PdLaTe in P-6m2 by DFT-PBEsol -> mean atomic volume 24.5 Å3/atom
HfFe$_{4}$Si$_{3}$ in P4/mmm, ε$_{biax}$ = -2% in the (001) plane by SCAN -> mean atomic volume 10.9 Å3/atom
ordered BaI$_{1.5}$Br$_{0.5}$ in P-4m2 by PBEsol+D3 -> computed E$_{g}$ 3.50 eV
Zr$_{2}$BC in Amm2 by PET-MAD-S 1.6 (machine-learned potential) (remark: without LO-TO splitting) -> highest-frequency Γ mode without LO–TO splitting 601 cm^-1
HgZnC$_{4}$N$_{4}$Se$_{3}$S in P1 by DFT-PBEsol -> B$_{0}$ 7 GPa
YInSc$_{3}$N$_{5}$ in R3m by DFT-r2SCAN (remark: without LO-TO splitting) -> highest-frequency Γ mode without LO–TO splitting 638 cm^-1
inverse perovskite SnCa$_{3}$O by DFT-HSE06 -> mean atomic volume 22.5 Å3/atom; vs lab value: volume = 22.59 Å³/atom (diffraction)
Al$_{3}$BP$_{3}$Sb in P3m1 by DFT (LDA) (remark: doubtful: it includes the strain energy of another functional's geometry) -> E$_{f}$ -0.10 eV atom⁻¹
ZnCa$_{4}$O$_{5}$ in I4, +5.4% shear deformation between [001] and [110] by MACE-MPA-0+D3(BJ) (machine-learned potential) -> lowest zone-centre optic mode frequency (negative when imaginary) 113.8 cm^-1
β-CuCNS in P6$_{3}$mc, +5.4% shear deformation between [0001] and [1-100] by DFT-r2SCAN -> lowest zone-centre optic mode frequency (negative when imaginary) 27.02 cm^-1, average high-frequency dielectric constant 4.593, static refractive index n(0) averaged over directions 2.143
CsCu3S2 in P-3m1 by DFT-PBEsol -> lowest zone-centre optic mode frequency (negative when imaginary) 59.66 cm^-1, average high-frequency dielectric constant 5.374, κ$_{l}$,avg (300 K) 1.361 W/m·K, phonon thermal conductivity κ$_{ph}$ in the plane normal to c at 300 K 1.580 W/m·K, lattice thermal conductivity parallel to c (300 K) 0.923 W/m·K, mean κ$_{lat}$ of the monoisotopic crystal at T = 300 K 1.365 W/m·K
Ni$_{2}$Pt$_{2}$Fe in C2/m by DFT-HSE06 -> mean atomic volume 13.4 Å3/atom
Al$_{2}$MgO$_{4}$ in Cmcm, under uniaxial strain of +2.25% in the [100] direction, other dimensions fixed by DFT-HSE06 -> computed E$_{g}$ 6.86 eV
rock-salt ZrN by LAK -> mean density of states in a window of roughly ±0.4 eV centred on E$_{F}$ 0.332 states/eV per atom
Na2AcLuS4 in P2/m by DFT-HSE06 -> lowest zone-centre optic mode frequency (negative when imaginary) 52.50 cm^-1
Mo$_{2}$Ta$_{3}$Nb$_{4}$ in P-3m1, at the lattice parameters of Nb$_{4}$W$_{3}$Mo$_{2}$ by DFT-PBEsol (remark: without LO-TO splitting) -> highest-frequency Γ mode without LO–TO splitting 236 cm^-1
LaHgSbO in P4/nmm, on the lattice of LaHgAsO by r²SCAN+rVV10 -> mean density of states in a window of roughly ±0.2 eV centred on E$_{F}$ 0.041 states/eV per atom
MgZn7SSe7 in P3m1 by optB88-vdW (remark: doubtful: it includes the strain energy of another functional's geometry) -> E$_{f}$ -0.81 eV atom⁻¹
Sc4Zn3Si in R-3m by DFT-PBEsol (remark: without LO-TO splitting) -> highest-frequency Γ mode without LO–TO splitting 307 cm^-1
Ga$_{2}$Au$_{5}$Ag in I4/mmm by DFT-PBEsol -> lowest zone-centre optic mode frequency (negative when imaginary) -42.60 cm^-1
Ti5Ir in P4/mmm by DFT-PBEsol -> lowest zone-centre optic mode frequency (negative when imaginary) 105.5 cm^-1, ρ$_{ab}$ (phonon-limited, 300 K) 51.33 μΩ cm, c-axis ρ$_{e}$-ph at 300 K 179.5 μΩ cm, electron-phonon interaction constant lambda 1.339, electronic mean free path at T = 300 K 1.547 nm
Mg2Si in Fm-3m, +2% biaxial strain in the (111) plane, other dimensions held by N12 -> elastic strain energy 7.805 meV atom⁻¹, half-trace of the in-plane stress tensor (compression negative) 3.010 GPa
Zn$_{3}$BeTe$_{4}$ in P-4m2 by DD-RSH-CAM+SOC -> computed direct band gap 2.676 eV
RhBi$_{2}$ in C2/m by DFT-HSE06 -> mean atomic volume 24.5 Å3/atom; vs lab value: RhBi2 (P21/c): volume = 24.14 Å³/atom (diffraction)